crystal	space group	method	result	expt.
ZrPdSn	F-43m	hybrid DFT (HSE06)	calculated minimum direct energy gap 1.46 eV; crystal density 8.25 g/cm^3	density = 8.32 g/cm³ (AgAsMg type, powder, X-ray density)
Pb2SnF6	P4/nmm	hybrid DFT (HSE06)	calculated minimum direct energy gap 4.47 eV	-
Cs6InSb3	P21/m	DFT (PBE)	calculated minimum direct energy gap 0.58 eV	-
Prussian blue analogue K2NiFe(CN)6	-	DFT (r2SCAN)	calculated minimum direct energy gap 3.17 eV	-
CsMgAs	P63/mmc	r2SCAN+rVV10	calculated minimum direct energy gap 1.08 eV	-
cubic double perovskite caesium silver indium bromide	-	HSEsol	calculated minimum direct energy gap 1.25 eV; crystal density 4.93 g/cm^3; energy above the convex hull of competing phases 5 meV/atom	optical gap = 2.36 eV (powder, diffuse reflectance)
K2AgCuO4	Cmmm	hybrid DFT (HSE06)	calculated minimum direct energy gap 2.78 eV	-
RbCdSb	P63/mmc	HSEsol	calculated minimum direct energy gap 0.72 eV; crystal density 4.88 g/cm^3; energy above the convex hull of competing phases 15 meV/atom	-